Calculated properties

GGA-PBE run on YLi₃As₂ (#164) finished: volume per atom = 18 A^3/atom
r²SCAN+rVV10 run on zinc-blende AlP (F-43m) finished: volume per atom = 20 A^3/atom
HSE run on half-Heusler AlLiSi finished: volume per atom = 17 A^3/atom [measured: volume 17.38 Å³/atom (diffraction)]
r²SCAN+U+rVV10 run on CoO (#194) finished: volume per atom = 10 A^3/atom [measured: CoO (Fm-3m): volume 9.71 Å³/atom (diffraction)]